DFT results

GGA-PBEsol predicts that Zr3Al3C5 (P6_3/mmc, hexagonal) (-3.6% biaxial strain in the (11-20) plane, other dimensions held) has a density of electronic states g(E) within roughly 0.4 eV on either side of the Fermi level of 0.093 states/eV per atom, a strain energy of 53.01 meV/atom and an average in-plane normal stress (+ tensile, − compressive) of -21.07 GPa.

GGA-PBE gives LiSbO3 (R-3) (-1.5% biaxial strain in the (11-20) plane) a c-axis length of 14.56 angstrom, a density of 5.057 g cm⁻³, an average nearest-neighbor distance of 2.009 angstrom, a shortest center-to-vertex distance in the O coordination polyhedron of 1.995 angstrom, a longest O bond length in the first coordination shell of 2.081 angstrom and a strain perpendicular to the (11-20) plane of 0.828 %. In experiments on unstrained LiSbO3 (R-3), c = 14.57 Å (powder).

LDA+U predicts that rhodochrosite (MnCO3) (R-3c) (-1.5% biaxial strain in the (10-10) plane) has a computed smallest direct gap of 3.673 eV.

DFT-LDA gives half-Heusler TaFeSb (F-43m) (+3% uniaxial strain along [110]) a CBM effective mass of 0.34 m_e.

GFN1-xTB (tight binding) predicts that anatase TiO2 (I4_1/amd, tetragonal) (-1% biaxial strain in the (110) plane) (remark: without LO-TO splitting) has a highest phonon wavenumber at q = 0 (without LO–TO splitting) of 555 cm^-1. In the lab, unstrained TiO2 (anatase, I41/amd) shows a highest zone-centre phonon of 639 cm⁻¹ (powder, Raman).

MACE-MPA-0 (machine-learned potential) gives Ag2CuAl (I-4m2) an E_f of -0.04 eV/atom.

PET-MAD-S 1.6 (machine-learned potential) gives TaW2Mo3 (Pm, monoclinic) a B_0 of 195 GPa.

GGA-PBEsol gives LuOF (R-3m, rhombohedral) a computed band gap E_g of 3.48 eV.